Calculated properties

[PET-OMAD-S (machine-learned potential)] monoclinic Pd-Pt-Zn compound Pd₅Pt₃Zn₃ (Cm, monoclinic): cell volume per atom = 14.3 Å³ per atom
[r2SCAN meta-GGA] monoclinic In-Au-Sn-Bi compound InAu₂SnBi (C2/m, monoclinic): cell volume per atom = 25.3 Å³ per atom
[r2SCAN+D3(BJ)-ATM] zinc-blende CdSe (F-43m): cell volume per atom = 28.5 Å³ per atom [experimental value: CdSe (P63mc): volume 28.05 Å³/atom (diffraction)]
[DFT (PBEsol)] orthorhombic hafnium palladium germanide (HfPdGe) (Cmc2₁, orthorhombic): cell volume per atom = 17.0 Å³ per atom
[HSE06 hybrid DFT] monoclinic Cs₂Li₃At₅ (C2/m, monoclinic): cell volume per atom = 43.0 Å³ per atom
[r2SCAN meta-GGA] Cu2ZnGeS4 (Fmm2): cell volume per atom = 18.5 Å³ per atom
[MACE-MPA-0 (machine-learned potential)] Ta4VMo (I4/mmm): cell volume per atom = 17.1 Å³ per atom
[DFT (PBEsol)] tetragonal Ta-Pt compound TaPt₂ (I4/mmm, tetragonal): cell volume per atom = 15.9 Å³ per atom [experimental value: TaPt2 (Cmcm): volume 15.90 Å³/atom (diffraction)]
[r2SCAN meta-GGA] Mg2ZnV2O8 (C2/m): cell volume per atom = 11.0 Å³ per atom
[HSE06 hybrid DFT] cubic magnesium cadmium selenide (MgCd₃Se₄) (P-43m, cubic): cell volume per atom = 28.3 Å³ per atom
[r2SCAN meta-GGA] scheelite-type LiScF₄: cell volume per atom = 10.3 Å³ per atom
[r2SCAN+D3(BJ)] Na2UO4 (Pbam): cell volume per atom = 13.5 Å³ per atom [experimental value: Na2UO4 (Pccn): volume 14.49 Å³/atom (diffraction)]
[DFT (PBEsol)] triclinic Cu₄CoSnSiS₇ (P1, triclinic) (remark: not the ground state): cell volume per atom = 18.0 Å³ per atom
[HSE06 hybrid DFT] Pb6SSe5 (C2/m): cell volume per atom = 28.9 Å³ per atom
[r2SCAN meta-GGA] orthorhombic niobium molybdenum titanium oxide (NbMoTi₂O₈) (C222, orthorhombic): cell volume per atom = 12.3 Å³ per atom
[PET-OMat-S (machine-learned potential)] monoclinic Hf-Zr-Co-Zn compound HfZr₃Co₄Zn₂ (C2, monoclinic): cell volume per atom = 15.8 Å³ per atom
[WC] tetragonal lithium yttrium lutetium fluoride (Li₂YLuF₈) (I-4, tetragonal): cell volume per atom = 11.8 Å³ per atom
[r2SCAN meta-GGA] monoclinic AlB₂AsPSb (Cm, monoclinic): cell volume per atom = 17.5 Å³ per atom
[DFT (PBEsol)] tetragonal Mg-Pt-Al compound MgPt₅Al₂ (I4/mmm, tetragonal): cell volume per atom = 14.7 Å³ per atom
[SevenNet-l3i5 (machine-learned potential)] Mg2HfPt3 (P-3m1): cell volume per atom = 17.2 Å³ per atom
[r2SCAN meta-GGA] orthorhombic Sr-Al-Ga compound Sr₄Al₃Ga₃ (Amm2, orthorhombic): cell volume per atom = 29.1 Å³ per atom
[MACE-MPA-0 (machine-learned potential)] tetragonal Li-W-Pd compound Li₂WPd₉ (P4/mmm, tetragonal): cell volume per atom = 15.0 Å³ per atom
[SevenNet-0 (machine-learned potential)] Sc2AsSe (R-3m): cell volume per atom = 20.8 Å³ per atom
[DFT (PBEsol)] tetragonal Zr-Ti-Fe-Cu compound ZrTi₂Fe₂Cu (I4mm, tetragonal): cell volume per atom = 13.9 Å³ per atom